Zn5S2Se2Te [Imm2]; MACE-MPA-0 (machine-learned potential); volume: 23.4 Å³ per atom
alpha-Ga2O3; PET-MAD-S 1.6 (machine-learned potential); volume: 9.7 Å³ per atom [measured: Ga2O3 (C2/m): volume 10.44 Å³/atom (273 K, diffraction)]
MoSi3C4 [P-43m, #215]; PET-OMat-S (machine-learned potential) (remark: not the ground state); volume: 11.2 Å³ per atom
HgP4 [P2_1/c, #14]; r²SCAN; volume: 21.7 Å³ per atom